PrCd2 (P6/mmm): calculated and measured properties

Lattice constant a. Calculations give 5.103 Å with PBEsol. Experiment gives 5.043 Å (single crystal, single-crystal X-ray diffraction) and 5.045 Å (powder X-ray diffraction).

Formation energy. Calculations give -0.405 eV/atom with r2SCAN and -0.339 eV/atom with PBEsol. Experiment gives -138 kJ/mol, or -0.4768 eV/atom (formation enthalpy, powder, 298 K, solution calorimetry in liquid Sn).

Lattice constant c. Calculations give 3.065 Å with PBEsol. In the lab it is 3.446 Å (powder X-ray diffraction) and 3.455 Å (single crystal, single-crystal X-ray diffraction).